Simulation summary

According to vdW-DF-cx, Ag2CdSiS3Te (space group Cm) (+2.4% biaxial strain in the (001) plane) has a calculated smallest direct gap of 0.616 eV.
According to TPSSh, LiAgB2S4 (space group I-4) (+1.12% shear strain between [110] and [001]) has a calculated smallest direct gap of 3.247 eV.
According to PBEsol, GaAl2B2P5 (space group R3m) has a calculated smallest direct gap of 0.825 eV.
According to HSE06, CaOF (space group C2/m) (+1.2% biaxial strain in the (001) plane) has a calculated smallest direct gap of 6.268 eV, a strain energy E_s of 1.638 meV/atom and an average in-plane stress (tensile positive) of 1.636 GPa.
According to evGW0@r2SCAN, gallium zinc oxide (Ga2Zn2O5) (space group P-3m1) has a calculated smallest direct gap of 3.817 eV.
According to HSE06, lead niobium sulfide (PbNb2S6) (space group P-31m) has a calculated smallest direct gap of 0.654 eV.
According to revM06, ZnInGaSe3Te (space group P1) (+2.4% uniaxial strain along [100]) has a calculated smallest direct gap of 3.408 eV.
According to HSE03, fcc Ar has a calculated smallest direct gap of 9.883 eV and a hole conductivity effective mass (directional harmonic mean) of 3.654 mₑ. As measured, Ar (Fm-3m) has a band gap of 14.2 eV (exciton series limit in absorption and reflection).
At the DD-RSH-CAM level, LiTiNO (space group Pmmn) shows a calculated smallest direct gap of 2.582 eV.
According to HSE06+D3(BJ), C6H3F5O3Se (space group P-1) (at 1.5 GPa) has a calculated smallest direct gap of 4.733 eV.
According to sX-LDA, rubidium mercury scandium telluride (RbHg2ScTe4) (space group I222) has a calculated smallest direct gap of 1.943 eV and a hole conductivity effective mass (directional harmonic mean) of 1.631 mₑ.
According to B3LYP, SiGe (space group P-4m2) (+1% biaxial strain in the (100) plane) has a calculated smallest direct gap of 1.719 eV and a median of the energy distribution of optical transitions of 5.061 eV.
At the HSE06@PBE level, KH2PO3Se (space group Cm) (+2.4% shear strain between [100] and [010]) shows a calculated smallest direct gap of 5.162 eV.
At the HSE06+D3 level, ordered PtS1.6Se0.4 (space group P-3m1) shows a calculated smallest direct gap of 1.567 eV.
At the HSE06+D3(BJ) level, SnPtS2Se2 (space group Pm) shows a calculated smallest direct gap of 1.164 eV.
According to GW (G0W0 from HSE06), ScGe2SbTe5 (space group P3m1) (at 1 GPa) (remark: doubtful) has a calculated smallest direct gap of 0.587 eV.
According to LDA, KS (space group P-62m) has a calculated smallest direct gap of 1.639 eV.
According to HSE06, Au2ZnGeS4 (space group Pmn21) has a calculated smallest direct gap of 2.018 eV.
According to PBEsol, MgZnCo4S8 (space group F-43m) (-2% biaxial strain in the (111) plane) has a calculated smallest direct gap of 0.624 eV.
According to DSH, BaSrNb4O12 (space group P2/m) (+2.4% biaxial strain in the (100) plane) has a calculated smallest direct gap of 5.303 eV. Measurements on unstrained Ba0.5Sr0.5Nb2O6 (alloy, P4bm) find a smallest direct gap of 4.4 eV (photoelectrolysis quantum efficiency).
According to HSE06, Al2Te3 (space group I41md) (+3.6% uniaxial strain along [110], other dimensions held) has a calculated smallest direct gap of 2.617 eV, a strain energy E_s of 4.904 meV/atom and an applied uniaxial stress (σ > 0 for tension) of 1.260 GPa. In experiments on unstrained Al2Te3 (hexagonal, P63mc), the band gap is 2.3 eV.
At the r2SCAN level, Na5HF4 (space group C2/m) (+1% biaxial strain in the (010) plane, other dimensions held) shows a calculated smallest direct gap of 5.989 eV.
At the LDA level, GeSeO (space group P3_1) shows a calculated smallest direct gap of 1.889 eV.
At the HSE06+D3 level, Al3TeSe2 (space group C2/m) (on the lattice of Ga3TeSe2) shows a calculated smallest direct gap of 2.464 eV.
At the DD-r2SCANH level, C7H5F2NO (space group P21) (at 6 GPa) shows a calculated smallest direct gap of 5.922 eV.
At the HSE06 level, MgCd3Se3Te (space group Amm2) (on the lattice of MgZn3Se3Te) (remark: doubtful: a control may not isolate what it is meant to, or may not be quite as described) shows a calculated smallest direct gap of 1.784 eV and a hole conductivity effective mass (directional harmonic mean) of 0.318 mₑ.
At the TM level, C12H16CdN2O8 (space group C2/m) shows a calculated smallest direct gap of 3.497 eV.
At the evGW0@r2SCAN level, Be2ZnSSe2 (space group Cmc2_1) shows a calculated smallest direct gap of 4.824 eV.
At the HSE06 level, SiO2 (space group P2_12_12_1) (+1% biaxial strain in the (001) plane, other dimensions held) shows a calculated smallest direct gap of 7.364 eV. Experimentally, unstrained SiO2 (P42/mnm) has an optical gap of 8.75 eV (single crystal, 290 K, optical absorption threshold).
At the PBEsol level, lithium platinum hydride (Li2PtH6) (space group Fm-3m) (+2% uniaxial strain along [110], other dimensions held) shows a calculated smallest direct gap of 4.222 eV.
At the LC-ωPBE level, CO2 (space group P4_2/mnm) (at 1.5 GPa) shows a calculated smallest direct gap of 14.86 eV.
According to HSE06@PBE, barium bismuth tantalum oxide (Ba2BiTaO6) (space group Pmm2) (-1% uniaxial strain along [010]) has a calculated smallest direct gap of 3.363 eV. Measurements on Ba2BiTaO6 (R-3) find a band gap of 3.2 eV (film, 40 nm, optical absorption).